1. trigonal CGeSi<sub>2</sub> (P3m1, #156), +2.25% axial strain in the [1-100] direction: PBEsol average volume per atom 15.0 Å³/atom
2. rhombohedral BiKTe<sub>2</sub> (R-3m, #166): SevenNet-l3i5 (machine-learned potential) average volume per atom 38.1 Å³/atom
3. tetragonal CaH<sub>2</sub> (calcium dihydride) (P4<sub>2</sub>/mnm, #136): revPBE calculated E<sub>g</sub> (direct) 2.936 eV
4. HfZr2TiO8 (I-42m): PBEsol average volume per atom 10.8 Å³/atom
5. tetragonal Y<sub>2</sub>O<sub>3</sub> (yttrium sesquioxide) (P-4m2, #115): HSE06 calculated E<sub>g</sub> (direct) 3.076 eV [observed: Y2O3 (Ia-3): band gap 5.6 eV (approximate)]
6. LiYNCl (R3m): PBE+D3(BJ) wavenumber of the lowest-lying optical phonon at the Brillouin zone centre (negative if imaginary) 124.6 1/cm
7. CuAu-type BiLi, at 1 gigapascals: PBEsol wavenumber of the lowest-lying optical phonon at the Brillouin zone centre (negative if imaginary) 200.5 1/cm
8. TiSi (Cmmm), -2% uniaxial strain along [100]: rSCAN calculated electronic band gap 0.00 eV [observed: unstrained TiSi (Pnma): band gap 0 eV (metallic, no gap)]
9. Ti2ZrMoS8 (C2/m): PBEsol average volume per atom 18.9 Å³/atom
10. orthorhombic ordered W<sub>0.75</sub>Mo<sub>0.25</sub>S<sub>2</sub> (Pmm2, #25): HSE06@PBE calculated E<sub>g</sub> (direct) 1.967 eV [observed: W0.75Mo0.25S2 (alloy, P63/mmc): optical gap 1.9 eV (1 layer, reflectance contrast at room temperature)]
11. orthorhombic NbS<sub>8</sub>W<sub>3</sub> (Pmm2, #25), -1.2% axial strain in the [001] direction: PBE+D3(BJ) average volume per atom 17.5 Å³/atom
12. orthorhombic TaW (Cmmm, #65), (001)-plane biaxial strain: +2.4%: WC DOS within ~0.2 eV of E<sub>F</sub> 0.706 states/eV per atom, ⟨v<sub>F</sub>⟩ 6.716 10⁵ m/s
13. tetragonal ordered In<sub>0.5</sub>Ga<sub>0.375</sub>Al<sub>0.125</sub>N (P-4, #81), (001)-plane biaxial strain: +2%: PBEsol directionally averaged hole effective mass (harmonic mean) 0.204 m0, energy relative to the unstrained structure 5.620 meV/atom, mean in-plane stress (negative in compression) 3.403 GPa
14. zinc-blende gallium mononitride: MACE-MPA-0 (machine-learned potential) VRH shear modulus G 97.86 GPa, Hill Young's modulus E<sub>H</sub> 242.0 GPa, elastic tensor component C<sub>11</sub> 222.1 GPa, elastic tensor component C<sub>12</sub> 118.5 GPa, elastic tensor component C<sub>44</sub> 149.6 GPa, Poisson's ratio (Voigt–Reuss–Hill average) 0.236 [observed: C11 285 GPa (4.7 K, picosecond acoustics); GaN (F-43m): Young's modulus 293 GPa (film, Berkovich nanoindentation), C12 149 GPa (film, 515 nm, 295 K, surface Brillouin scattering), C44 157.7 GPa (film, 515 nm, 295 K, surface Brillouin scattering); GaN (P63mc): shear modulus 120 GPa (isotropic average), Poisson's ratio 0.255 (isotropic average of measured elastic constants)]
15. tetragonal NbP (niobium monophosphide) (I4<sub>1</sub>md, #109), (001)-plane biaxial strain: -3%: PBE energy relative to the unstrained structure 34.26 meV/atom, mean in-plane stress (negative in compression) -11.44 GPa
16. orthorhombic ordered W<sub>0.25</sub>Mo<sub>0.75</sub>Se<sub>2</sub> (Pmm2, #25): rev-vdW-DF2 average volume per atom 20.6 Å³/atom
17. rhombohedral ordered W<sub>0.5</sub>Mo<sub>0.5</sub>B<sub>2</sub> (R-3m, #166): PET-OMAD-S (machine-learned potential) elastic tensor component C<sub>44</sub> 217.0 GPa
18. ScYSi2O7 (C2): PBE calculated electronic band gap 4.72 eV
19. wurtzite InP (P63mc): vdW-DF-C09 calculated E<sub>g</sub> (direct) 0.559 eV [observed: InP (P63mc): band gap 1.42 eV (nanostructure, 300 K, photoluminescence)]
20. monoclinic GaMgN<sub>4</sub>ScSn (Pm, #6), (100)-plane biaxial strain: +3.6%: PBE energy relative to the unstrained structure 23.71 meV/atom, mean in-plane stress (negative in compression) 7.180 GPa
21. tetragonal HfSiO<sub>4</sub> (hafnium(IV) silicate) (I4<sub>1</sub>/amd, #141): PW91 calculated E<sub>g</sub> (direct) 5.640 eV
22. monoclinic ordered Sn<sub>1.5</sub>Ge<sub>1.5</sub>N<sub>4</sub> (Pm, #6), under biaxial strain of +2.25% in the (001) plane, other dimensions fixed: BLYP (remark: doubtful) directionally averaged hole effective mass (harmonic mean) 8.871 m0
23. FIPb, isolated sheet, in-plane ε<sub>xx</sub> = ε<sub>yy</sub> = -0.75%: vdW-DF-cx energy relative to the unstrained structure 0.603 meV/atom, average in-plane stress (tensile positive) -0.444 N/m
24. hexagonal CoGa<sub>3</sub>Pt<sub>2</sub>Tb<sub>3</sub> (P-62m, #189): PBE average volume per atom 19.3 Å³/atom